Simulation summary

At the GGA-PBE level, Mn1 Zn3 in P-6m2, #187 (remark: not the ground state) shows a density ρ of 7.494 g/cc, a ⟨d_NN⟩ of 2.645 Å, a unit-cell edge length a of 2.704 Å, a cell parameter along the c axis of 8.786 Å and a minimum pair distance r_min around Zn sites of 2.626 Å.
At the GGA-PBE level, Co1 Ni1 Pd1 Ru1 Si8 in R3m, #160 shows a density of states within about 0.4 eV of the Fermi energy of 0.297 states/eV per atom.
At the PBE+D3(BJ) level, In1 Sb1 Se2 Te1 in R3m, #160 shows a shear modulus (VRH average) of 14.06 GPa, a VRH-averaged elastic modulus E of 37.54 GPa, a stiffness matrix element C11 of 78.73 GPa, a stiffness matrix element C12 of 35.01 GPa and a stiffness matrix element C13 of 25.00 GPa.
At the GGA-PBE level, Al1 Ga1 P1 Sb1 in R3m, #160 (+2% biaxial strain in the (0001) plane) shows a computed energy band gap of 0.21 eV.
According to PBE+U, AgCdNiF6 in P-31c has a volume per atom of 14.1 Å³/atom.
At the GGA-PBEsol level, a sheet of Mo1 O6 Te1 (on the lattice of WMoO6) (remark: doubtful) shows an ionization potential of 8.05 eV.
At the AM05 level, YNbO4 in P-4m2 shows a computed energy band gap of 1.67 eV. When YNbO4 (monoclinic fergusonite, C2/c) is measured, the band gap is 4.55 eV (powder, UV-vis diffuse reflectance).
At the LDA level, C1 Pb6 Si5 in P3m1, #156 (on the lattice of Sn6Si5C) shows a computed energy band gap of 0.00 eV.
According to WC, bcc indium metal has a density of states within about 0.2 eV of the Fermi energy of 0.449 states/eV per atom and a mean Fermi speed of 15.15 10⁵ m/s.
At the Stillinger-Weber (force field) level, a sheet of Mo2 S1 Se3 (+1.6% uniaxial strain along a shortest lattice vector) shows an energy relative to the unstrained structure of 2.379 meV/atom and a uniaxial stress as force per unit width (positive for tension) of 1.535 N/m.
According to MACE-MPA-0 (machine-learned potential), Nb1 O4 Ti1 in P4/mmm, #123 has a bulk elastic modulus of 240 GPa.
At the RPBE level, rock-salt hafnium(III) nitride in Fm-3m, #225 shows a volume per atom of 12.0 Å³/atom. Experimentally, it has a volume of 11.53 Å³/atom (diffraction).
At the r²SCAN level, Bi1 Se2 Ta1 Te2 in P3m1, #156 (remark: doubtful: it includes the strain energy of another functional's geometry) shows an E_f of -0.26 eV per atom.
At the r²SCAN level, In8 S1 Se6 Te1 in Cm, #8 (-1.6% biaxial strain in the (100) plane) shows a harmonic mean of the directional hole effective masses of 0.285 m₀.
According to GGA-PBEsol, Al1 In1 N5 Sc3 in I4mm, #107 (+2% biaxial strain in the (110) plane) has a unit-cell edge length a of 3.163 Å, a cell parameter along the c axis of 22.68 Å, a density ρ of 5.079 g/cc, a ⟨d_NN⟩ of 2.134 Å, a shortest bond length from N to its first coordination sphere of 2.045 Å and a longest N–neighbour distance in the first coordination sphere of 2.500 Å.
According to MACE-MPA-0 (machine-learned potential), Cd6 S3 Se2 Te1 in Cm, #8 (+1% biaxial strain in the (001) plane) has an energy relative to the unstrained structure of 1.010 meV/atom and a mean in-plane stress σ_∥ (positive = tensile) of 0.555 GPa.